Computed values

| Formula | Symmetry | System | measured | Method | Remark | Result |
|---|---|---|---|---|---|---|
| Sr<sub>2</sub>SiF<sub>8</sub> | C2/m | uniaxial ε_[001] = +3%, ε<sub>⊥</sub> = 0 | - | DFT-r2SCAN | - | E<sub>strain</sub> 5.266 meV/atom; axial stress under uniaxial loading (tensile positive) 3.799 GPa |
| SrCoRuGe<sub>2</sub> | I-4m2 | - | - | AM05 | - | mean atomic volume 17.9 Å³/atom |
| Na<sub>2</sub>CdO<sub>2</sub> | I4/mmm | - | - | DFT-PBEsol | - | electron band mass 0.46 m_0 |
| HfTiMoZn | F-43m | - | - | DFT-HSE06 | without LO-TO splitting | highest optical phonon frequency at Γ 219 1/cm |
| Ba<sub>2</sub>Au<sub>2</sub>Sn | Immm | -1.5% (100) biaxial strain | - | DFT-PBEsol | without LO-TO splitting | highest optical phonon frequency at Γ 113 1/cm |
| CuC<sub>2</sub>NH<sub>2</sub>Br | P-1 | - | - | rVV10 | - | calculated E<sub>g</sub>^dir 1.163 eV |
| BaMgOPo | P6<sub>3</sub>mc | - | - | DFT-HSE06 | - | calculated band gap 2.53 eV |
| BaIrRhO6 | P312 | - | - | rev-vdW-DF2 | doubtful: it includes the strain energy of another functional's geometry | enthalpy of formation -1.42 eV atom⁻¹ |
| CrCoNi<sub>2</sub> | P4/mmm | in the unit cell of CrCoPt<sub>2</sub> | - | DFT-HSE06 | - | electronic density of states near the Fermi level (within about 0.2 eV) 0.443 states/eV per atom; spin polarization around the Fermi energy -26.56 %; maximum local spin moment 3.650 Bohr magnetons |
| Ge<sub>5</sub>S<sub>2</sub>Se<sub>3</sub> | I4/mmm | - | - | DFT-r2SCAN | without LO-TO splitting | highest optical phonon frequency at Γ 226 1/cm |
| Hf3ZrN4 | P4/mmm | - | - | DFT-r2SCAN | - | cell length a 3.208 Å; unit-cell parameter c 9.096 Å; density ρ 12.11 g/cm^3; mean distance to the closest neighbouring atom 2.257 Å |
| Y<sub>4</sub>Cu<sub>3</sub>AgSn<sub>2</sub> | Cm | - | - | HISS | - | mean atomic volume 22.2 Å³/atom |
| BeCd<sub>2</sub>Te<sub>3</sub> | P3m1 | +2.4% (0001) biaxial strain | - | DFT-r2SCAN | - | lowest zone-center optical phonon frequency (negative if imaginary) 21.52 1/cm; average high-frequency dielectric constant 7.311; mean long-wavelength refractive index 2.704 |
| Y2NiP | Amm2 | - | - | DFT-r2SCAN | - | room-temperature resistivity 59.0 μΩ·cm |
| TiHf2Ge6 | C222 | - | - | DFT-PBEsol | - | transverse wave speed c<sub>T</sub> in a polycrystalline solid 3.190 km s⁻¹; θ<sub>D</sub>^el 410.4 K |
| In<sub>5</sub>Ga<sub>2</sub>As<sub>3</sub>P<sub>4</sub> | R3m | - | - | DFT-r2SCAN | - | lowest zone-center optical phonon frequency (negative if imaginary) 29.69 1/cm; average lattice thermal conductivity at 300 K 19.03 W m-1 K-1; κ<sub>L</sub> (⊥ c, 300 K) 20.79 W m-1 K-1; isotropic average of the lattice thermal conductivity tensor at 300 K in the absence of isotopic disorder 19.15 W m-1 K-1 |
| HfZrAg | P4/nmm | - | - | DFT-PBEsol | - | incompressibility 111 GPa |
| LaSbO<sub>3</sub> | R3m | - | - | AM05 | - | electron band mass 0.92 m_0 |
| Sn<sub>3</sub>SiO<sub>8</sub> | Immm | - | - | DFT-r2SCAN | without LO-TO splitting | highest optical phonon frequency at Γ 829 1/cm |
| BaSrSeSO<sub>8</sub> | P3m1 | +0.5% (10-10) biaxial strain | - | DFT-PBEsol | - | lowest zone-center optical phonon frequency (negative if imaginary) -54.94 1/cm; average high-frequency dielectric constant 2.591; mean long-wavelength refractive index 1.610 |
| W<sub>2</sub>RuAg | Cmmm | - | - | DFT-HSE06 | - | mean atomic volume 15.2 Å³/atom |
| Hf<sub>4</sub>InPtN<sub>2</sub> | P-6m2 | - | - | BEEF-vdW | - | enthalpy of formation -1.08 eV atom⁻¹ |
| HfS<sub>3</sub> | P2<sub>1</sub>/m | [100]–[010] shear strain: +3.6% | HfS3 (monoclinic ZrSe3-type, P21/m): smallest direct gap = 2.3 eV (nanostructure, UV-vis-NIR absorption) | HSE06+D3 | - | calculated E<sub>g</sub>^dir 1.834 eV; E<sub>strain</sub> 3.079 meV/atom; σ<sub>shear</sub> 1.333 GPa |
| FrInS<sub>2</sub> | C2/c | - | - | MS1 | - | enthalpy of formation -0.99 eV atom⁻¹ |